Calculated properties

Calculations on GaNi6Se2 (I4mm) with DFT-PBEsol yield a formation energy of -0.31 eV atom⁻¹.

Calculations on Sn2Ni2Ac (P2_1/m) with DFT-r2SCAN yield a magnetization M of 0.00 Bohr magnetons per atom.

With DFT-r2SCAN, we obtain for Au2PbBaCl4F2 (Cmm2) a formation energy of -1.78 eV atom⁻¹.

With DFT-PBE, we obtain for Ti4H3 (Pm-3m) a V/N of 10.4 Å³/atom.

With r²SCAN+U, we obtain for Fe2Nd5O12 (C2) (remark: 4f moments left out; the magnetic order is undecided) a largest local moment of 3.29 Bohr magnetons, a μ0M of 0.30 T and an energy by which FM order is favored over the best competing order of 0.0 meV per magnetic atom.

Calculations on RbCuSc2Te4 (Cmcm) with DFT-PBE yield a magnetization M of 0.00 Bohr magnetons per atom.

With DFT-HSE06, we obtain for Mn2SmBaO5 (P4/nmm) (remark: 4f levels left out) a calculated band gap of 1.34 eV.

Calculations on Li2MgGe (F-43m) with DFT-PBE yield a density ρ of 2.74 g/cm3, a formation energy with respect to competing phases of 8 meV atom⁻¹, a crystal binding energy relative to isolated atoms of 2.45 eV atom⁻¹ and a D(EF) of 0.04 per eV per atom.

With DFT-r2SCAN, we obtain for BaGeN2 (I-42d) a magnetization M of 0.00 Bohr magnetons per atom.

With DFT-r2SCAN, we obtain for TiNiBaSeS2 (Cmcm) a V/N of 20.7 Å³/atom.

Calculations on CsTaS3 (P63/mmc) with r²SCAN+rVV10 yield a density ρ of 5.04 g/cm3, a formation energy with respect to competing phases of 35 meV atom⁻¹, a crystal binding energy relative to isolated atoms of 5.01 eV atom⁻¹ and a D(EF) of 0.24 per eV per atom.

Calculations on Ti2PdS4 (Cm) with DFT-r2SCAN yield a density ρ of 4.13 g/cm3, a formation energy with respect to competing phases of 57 meV atom⁻¹ and a crystal binding energy relative to isolated atoms of 4.87 eV atom⁻¹.

Calculations on CrMnLi2S4 (Pc) with DFT-PBE yield a magnetization M of 0.00 Bohr magnetons per atom.

Calculations on W2YCsO8 (P2/c) with DFT-HSE06 yield a formation energy of -2.58 eV atom⁻¹.

Calculations on AlLiC (F-43m) with DFT-r2SCAN yield a density ρ of 2.61 g/cm3, a formation energy with respect to competing phases of -38 meV atom⁻¹ and a crystal binding energy relative to isolated atoms of 4.46 eV atom⁻¹.

With DFT-HSE06, we obtain for Tc2MnCaO6 (R3) a magnetization M of 0.50 Bohr magnetons per atom.

With r²SCAN+U, we obtain for MoTl2SiF6 (Fm-3m) a density ρ of 5.89 g/cm3 and a formation energy with respect to competing phases of 371 meV atom⁻¹.

When LiF (Fm-3m) is measured, the volume is 8.17 Å³/atom (diffraction). Calculations on LiF (Amm2) with DFT-r2SCAN yield a V/N of 9.6 Å³/atom.

In experiments on Ga2TeSe2 (I41md), the volume is 28.26 Å³/atom (diffraction). Calculations on Ga2TeSe2 (I4_1md) with DFT-PBE yield a V/N of 30.5 Å³/atom.

Calculations on Ga3K (I-4m2) with DFT-r2SCAN yield a density ρ of 4.33 g/cm3, a formation energy with respect to competing phases of -29 meV atom⁻¹ and a crystal binding energy relative to isolated atoms of 2.57 eV atom⁻¹.

Calculations on SrBa2Sb2 (Pnma) with DFT-r2SCAN yield a density ρ of 4.74 g/cm3, a formation energy with respect to competing phases of 21 meV atom⁻¹ and a crystal binding energy relative to isolated atoms of 3.46 eV atom⁻¹.

Experimentally, HgBr2 (Cmc21) has a cohesive energy of 1.57 eV per atom (heats of formation). Experimentally, HgBr2 (rhombic, Cmc21) has a density of 6.05 g/cm³. With r²SCAN+rVV10, we obtain for HgBr2 (Pnma) a density ρ of 6.29 g/cm3, a formation energy with respect to competing phases of 15 meV atom⁻¹ and a crystal binding energy relative to isolated atoms of 1.76 eV atom⁻¹.

Calculations on RhLiCs2Cl6 (Fm-3m) with r²SCAN+rVV10 yield a V/N of 25.0 Å³/atom.

Calculations on CrSi2O6 (P4_2/mnm) with r²SCAN+U yield a largest local moment of 1.77 Bohr magnetons, a μ0M of 0.31 T and an energy by which FM order is favored over the best competing order of 2 meV per magnetic atom.

Calculations on W2CrLiO8 (P2) with DFT-r2SCAN yield a calculated band gap of 2.22 eV.

Calculations on CsAgCd2I6 (P21) with r²SCAN+rVV10 yield a magnetization M of 0.00 Bohr magnetons per atom.

Experiment gives BaBr2 (Pnma) a formation enthalpy of -754.5 kJ/mol (C23, 298 K). With DFT-PBE, we obtain for orthorhombic BaBr2 (Pnma) a formation energy of -2.25 eV atom⁻¹.

Calculations on FeO3 (Pm-3m) with r²SCAN+U yield a formation energy of -0.32 eV atom⁻¹.

Calculations on RhLaAsO (P4/nmm) with DFT-r2SCAN yield a density ρ of 7.56 g/cm3, a formation energy with respect to competing phases of -99 meV atom⁻¹, a crystal binding energy relative to isolated atoms of 5.93 eV atom⁻¹ and a D(EF) of 0.35 per eV per atom.

With DFT-r2SCAN, we obtain for SnMnBa (P4/nmm) a formation energy of -0.54 eV atom⁻¹.

With DFT-HSE06, we obtain for FeKCs2F6 double perovskite a magnetization M of 0.50 Bohr magnetons per atom.

Calculations on FeVSb (P6_3/mmc) with DFT-PBEsol yield a formation energy of 0.03 eV atom⁻¹.